TeO2 in Fdd2 / revM06 / calculated band gap: 6.6 eV; vs expt.: TeO2 (amorphous): optical gap 3.44 eV
BaGa2P2O7 in R32, same cell size and shape as BaGa2B2O7 / DFT-r2SCAN (remark: doubtful: a control may not isolate what it is meant to, or may not be quite as described) / calculated band gap: 4.3 eV
4H-zinc sulphide / DFT (LDA) / calculated band gap: 1.8 eV; vs expt.: band gap 3.85 eV (4H)
La4AlSiNO8 in P21/c / DFT-PBEsol / calculated band gap: 3.6 eV
Ge4SeTe3 in Cm, [010], [001] shear strain component = +5.4% / r2SCAN-L / calculated band gap: 0.3 eV
CuAl8 in I4/mmm, +1% biaxial strain in the (001) plane / DFT-HSE06 / calculated band gap: 0.0 eV
BaSrRhGe in R3m, -3% isotropic strain within the (0001) plane / PBEsol+DMFT / calculated band gap: 0.0 eV
HfPbO4 in Cmmm, same cell size and shape as HfSnO4 / GLLB-SC / calculated band gap: 3.7 eV
IrPtNi2Si5 in Imm2 / N12 / calculated band gap: 0.0 eV
Pd2AuTe6 in P-31m, P-31m chemical order, 33% hetero-pairs / DFT-r2SCAN / calculated band gap: 0.0 eV
Nb6Si2BC in C2/m, same cell size and shape as Zr6Si2BC / DFT-r2SCAN / calculated band gap: 0.0 eV
TiGa2 in Cmmm / DFT (LDA) / calculated band gap: 0.0 eV
Sc3UCo6Ge2 in P3m1, +2% isotropic strain within the (0001) plane / DFT-r2SCAN / calculated band gap: 0.0 eV
Zr2MoSi2 in C2/m / HSE03 / calculated band gap: 0.0 eV
HfZrTaS6, nanosheet / DFT-HSE06 / calculated band gap: 0.0 eV
V2Se5 in Pmmn / HISS / calculated band gap: 1.2 eV
PbCd2SSe2 in P3m1, on the lattice of PbGe2SSe2 / r2SCANh / calculated band gap: 0.9 eV
N in P63/mmc / HSE06+D3 / calculated band gap: 9.2 eV; vs expt.: N2 (Pa-3): optical gap 8.5 eV (film, 6 K, VUV absorption)
Nb11Ta in Cmmm, at 6 GPa / DFT-HSE06 / calculated band gap: 0.0 eV
RbScS2 in P63/mmc, on the lattice of CsScS2 / DFT-PBEsol / calculated band gap: 1.6 eV
Mg7Sn in Fm-3m, +3% biaxial strain in the (001) plane, other dimensions held / DFT-r2SCAN / calculated band gap: 0.0 eV
W6Cu7 in R-3m, +2% uniaxial strain parallel to [1-100] / DFT-HSE06 / calculated band gap: 0.0 eV
W2HfS5Te in P3m1 / HSE06+D3(BJ) / calculated band gap: 0.0 eV
C6F15P in R-3 / MGGAC / calculated band gap: 5.8 eV